Computed values

B3LYP predicts that InGaN2 [P3m1] has a calculated direct band gap of 1.833 eV. As measured, In0.5Ga0.5N (alloy, wurtzite, P63mc) has a band gap of 1.75 eV (film, 295 K, optical absorption).
r²SCAN predicts that BaC2 [P6/mmm] has an electronic DOS in a window of about ±0.2 eV centered on the Fermi energy of 0.247 states/eV per atom and a ⟨v_F⟩ of 8.316 10⁵ m/s.
PBEsol predicts that O3-NaRhO2 [R-3m] (+1.5% biaxial strain in the (0001) plane) has an ε_zz (z normal to the (0001) plane) of -1.321 %.
PBE gives CdSn3Te4 [Pm-3m] a calculated density of 6.396 g/cm^3, an avg. NN distance r_NN of 3.167 Å, a lattice parameter a of 6.334 Å and a mean bond length between the Cd site and its 6 nearest neighbours of 3.167 Å.
PBEsol gives a sheet of ZrBr2 a VBM depth below vacuum of 4.3 eV.
r²SCAN predicts that YInAlN3 [P-3m1] (P-3m1 order with 33% unlike pairs) has a direction-averaged hole mass m_h (harmonic mean) of 0.674 m_0 and a relative energy vs. P3m1 ordering of 2.145 meV/atom.
PBEsol gives Sr2InSbO6 [P4/mmm] a calculated density of 6.150 g/cm^3, an avg. NN distance r_NN of 2.150 Å, a lattice parameter a of 4.077 Å, a unit cell dimension c of 8.248 Å and a mean bond length between the Sr site and its 12 nearest neighbours of 2.903 Å. In the lab, Sr2InSbO6 (cubic, Fm-3m) shows a density of 6.34 g/cm³.
PET-OMat-S (machine-learned potential) predicts that AgMgN [P63/mmc] has a C11 of -153.4 GPa, a C12 of 417.6 GPa, a C13 of 44.05 GPa, a C33 of 86.82 GPa and a C44 of 8.93 GPa.
r²SCAN gives ZrOs2 [P63/mmc] (at 3 GPa) a volumetric strain of -1.031 %.
PBEsol predicts that an atomically thin sheet of HfZrSb2ICl has a work function of 4.6 eV.
LDA predicts that CdZnW2O8 [P2] (-1.5% uniaxial strain along [010]) (remark: doubtful) has a direction-averaged hole mass m_h (harmonic mean) of 1.036 m_0.
PET-OMat-S+D3(BJ) (machine-learned potential) predicts that BiNbBr8 [C2/m] has a volume of 33 Å³ per atom.
rSCAN gives AlB2 [P6/mmm] (+2.25% biaxial strain in the (10-10) plane, other dimensions held) a strain energy of 12.29 meV/atom and an average in-plane stress (σ_xx + σ_yy)/2 (tensile > 0) of 10.01 GPa.
PBEsol gives SnBiSbSe4 [R3m] (+2% uniaxial strain along [0001]) an electronic DOS in a window of about ±0.2 eV centered on the Fermi energy of 0.350 states/eV per atom, a strain energy of 0.950 meV/atom and a tension-positive uniaxial stress of 0.379 GPa.
PBE gives Sr2HfZrO6 [P4/mcc] (+0.75% biaxial strain in the (001) plane) a calculated band-gap energy of 3.8 eV.
PBEsol predicts that Sn2GePb5 [P3m1] (-1.5% uniaxial strain along [0001]) has an average transverse strain of 0.401 %.